Computed values

With PBEsol, we obtain for ordered InAs0.25Sb0.75 (space group #156) a calculated energy gap of 0.00 eV. Calculations on CdI2-type SiS2 (+1.5% (0001) biaxial strain) with rVV10 (remark: without LO-TO splitting) yield a highest optical phonon frequency at Γ of 526 cm-1. As measured, unstrained SiS2 (bulk chain structure of edge-sharing tetrahedra, Ibam) has a highest zone-centre phonon of 630 cm⁻¹ (Raman). With HSE12, we obtain for Fe2Co3 (space group I4/mmm) a DOS near EF (about ±0.2 eV) of 0.174 states/eV per atom, a near-EF spin polarization of 17.84 % and a maximum atom-resolved spin moment of 3.288 Bohr magnetons. Calculations on RuCo3Ni2 (space group #156) with r²SCAN+SOC yield a calculated energy gap of 0.00 eV. Calculations on HfAg2 (space group #191) with PET-MAD-S 1.6 (machine-learned potential) yield a formation energy per atom of 0.00 eV/atom. Calculations on Ga2AlN2As (space group #156) with HSE06 (remark: without LO-TO splitting) yield a highest optical phonon frequency at Γ of 647 cm-1. With r2SCAN, we obtain for AlB2PAs2 (space group #44) (+1.2% [010] uniaxial strain) a lowest Γ-point phonon frequency excluding acoustic modes (imaginary reported as negative) of 158.7 cm-1, a mean κ_lat (T = 300 K) of 102.0 W m⁻¹ K⁻¹ and a lattice thermal conductivity (κxx + κyy + κzz)/3 at 300 K with one isotope per element of 103.1 W m⁻¹ K⁻¹. Calculations on NbWSi2C4 (space group #156) with PET-OMAD-S (machine-learned potential) yield a bulk elastic modulus of 213 GPa. Calculations on Hf2N2Te (space group Immm) with WC yield a formation energy per atom of -1.69 eV/atom. Calculations on NaAgHgGeSSe3 (space group #1) (-2% (010) biaxial strain) with LDA yield a calculated energy gap of 0.19 eV. Calculations on MgAl2Se4 (space group #97) with r2SCAN yield a ρ of 3.948 g cm⁻³, a mean distance to the closest neighbouring atom of 2.494 Å, a lattice constant a of 7.337 Å, a unit-cell parameter c of 6.158 Å and a Mg-site bond length averaged over the 8 nearest neighbours of 3.112 Å. With r2SCAN, we obtain for Ga2AlAs3 (space group C2221) an atomic volume of 22.8 Å³ per atom. With r2SCAN, we obtain for Mo2RhCu (space group Pmmm) (on the lattice of Mo2RhPt) a mean distance to the closest neighbouring atom of 2.699 Å and a Cu-site bond length averaged over the 12 nearest neighbours of 2.752 Å. With PBEsol, we obtain for CaLaZnNbO6 (space group #1) (remark: doubtful) a directionally averaged hole effective mass (harmonic mean) of 0.713 m_e. Calculations on Cs2H2FCl3 (space group #42) (-2.4% [100] uniaxial strain) with M06-SX yield a calculated minimum direct band gap of 6.242 eV. Calculations on Li2InGaSe4 (space group I-4) (+3% uniaxial strain along [001]) with r²SCAN+D3(BJ) yield a static dielectric constant κ of 8.2.